Simulation summary

In experiments on AlTi4N3 (P63/mmc), the highest zone-centre phonon is 592 cm⁻¹ (300 K, Raman scattering).
Task: estimate the AM05 result for 413 MAX phase AlTi4N3 (remark: without LO-TO splitting).
Answer: highest-frequency Γ mode without LO–TO splitting 622 cm^-1

Experiment gives MoO3 (Pnma) a highest zone-centre phonon of 1000 cm⁻¹ (298 K, b_u Mo-O1 stretch, infrared spectroscopy).
Q: What does PBEsol, harmonic, on the crystal relaxed again in that give for orthorhombic molybdenum trioxide (remark: relaxed again to an a axis 13% longer than its ground state's; without LO-TO splitting)?
A: The highest-frequency Γ mode without LO–TO splitting is 1037 cm^-1.

When AgAuTe4 (P2/c) is measured, the highest zone-centre phonon is 158 cm⁻¹ (300 K, polarized Raman).
Task: estimate the OFR2 result for AgAuTe4 [P2/c, #13] (remark: without LO-TO splitting).
Answer: highest-frequency Γ mode without LO–TO splitting 171 cm^-1

As measured, AlAs (F-43m) has a highest zone-centre phonon of 363 cm⁻¹ (zinc blende, Raman).
Task: estimate the MS2 result for zinc-blende AlAs [F-43m] (remark: without LO-TO splitting).
Answer: highest-frequency Γ mode without LO–TO splitting 366 cm^-1